First-principles data

We ran GGA-PBE on Co4Nb5P4 (No. 87) and found that its largest spin moment on one atom is 0.000 μB.

We ran GGA-PBEsol on HfGeW2O10 (No. 25) (-2% biaxial strain parallel to (001)) and found that its lattice constant a is 3.659 Å, its lattice constant b is 7.226 Å, its lattice constant c is 6.444 Å, its density is 7.589 g/cm³, its mean distance to the nearest neighbour is 1.836 Å and its shortest distance from Ge to its first shell of neighbours is 1.772 Å.

We ran HSEsol on ordered KO3Br0.5Cl0.5 (No. 160) (uniaxial strain ∥ [1-100]: +3.6%, transverse dimensions constant) and found that its calculated band gap is 5.9 eV.

We ran MACE-MPA-0 (machine-learned potential) on HfGeN2 (P4/mmm) and found that its formation energy is -0.5 eV per atom.

When tetragonal PbTiO3 (P4mm) (+1.2% biaxial strain in the (100) plane) is calculated with GGA-PBEsol, the lattice constant c is 4.237 Å, the density is 7.880 g/cm³, the mean distance to the nearest neighbour is 1.996 Å, the shortest distance from Ti to its first shell of neighbours is 1.768 Å, the longest distance from Ti to its first shell of neighbours is 1.992 Å and the strain normal to the (100) plane is -0.830 %. Measurements on unstrained PbTiO3 (macedonite, tetragonal perovskite, P4mm) find a density of 7.82 g/cm³. Measurements on unstrained PbTiO3 (tetragonal, P4mm) find a = 3.905, c = 4.152 Å (298 K).

We ran PET-OMat-S (machine-learned potential) on rock-salt TaC (Fm-3m) (-2% biaxial strain in the (001) plane) and found that its energy relative to the unstrained cell is 22.80 meV/atom and its mean in-plane stress, positive in tension is -17.15 GPa.

When ordered In0.5Al0.5P0.5As0.5 (No. 25) (+1% uniaxial strain parallel to [100]) is calculated with GGA-PBEsol, the mean electron effective mass is 0.10 electron masses.

When ZnHg2S2Se (No. 156) (-3% uniaxial strain parallel to [1-100]) is calculated with r2SCANh+D4 (remark: doubtful: the step to a band edge, which was taken from another method's bands, may not hold here), the calculated smallest direct gap is 0.281 eV.

When 2H-WSe2 (under biaxial strain of -2.25% in the (0001) plane, other dimensions fixed) is calculated with GFN1-xTB (tight binding) (remark: without LO-TO splitting), the highest zone-center phonon frequency is 319 cm⁻¹. In experiments on unstrained WSe2 (P63/mmc), the highest zone-centre phonon is 310 cm⁻¹ (resonant Raman scattering).

We ran r2SCAN meta-GGA on a sheet of HfZrTe2Se2 (+1.6% biaxial strain in its plane) (remark: doubtful) and found that its ionization potential is 5.0 eV.

When Mg2STe (P3m1) is calculated with GGA-PBEsol, the static dielectric constant is 8.

When Sc2Ge2Te5 (No. 164) (-0.8% biaxial strain parallel to (10-10)) is calculated with HSE06 hybrid DFT, the calculated smallest direct gap is 0.976 eV.

When GaY3C (No. 221) is calculated with r2SCAN meta-GGA, the volume is 23 Å³ per atom.

We ran PBEsol+U on TiSiO4 (No. 65) and found that its lowest optical phonon at the zone centre (negative if imaginary) is 150.8 cm⁻¹.

When ZrPbO3 (No. 140) is calculated with HSE06@PBE, the calculated smallest direct gap is 3.301 eV.

We ran DFT-LDA on ordered Al0.75Ga0.25P (No. 8) (+2.4% uniaxial strain parallel to [010]) and found that its calculated smallest direct gap is 1.363 eV.